Crystal & Space group & Method & Result & experiment \\
\hline
Rh$_{2}$Ge & #62 & r²SCAN & magnetization M 0.0 μ_B/atom & - \\
CaGaN & #129 & r²SCAN+rVV10 & cell volume per atom 16 A^3/atom & volume 16.05 Å³/atom (diffraction) \\